formula	symmetry	theory	calculated band gap E<sub>g</sub> [eV]	lab value
thorium oxide selenide	#129	DFT-HSE06	1.7	band gap 1.65 eV (single crystal, single-crystal optical absorption)
hafnium trisulphide	#11	DFT-HSE06	1.9	optical gap 2.8 eV (ZrSe3 type, optical absorption)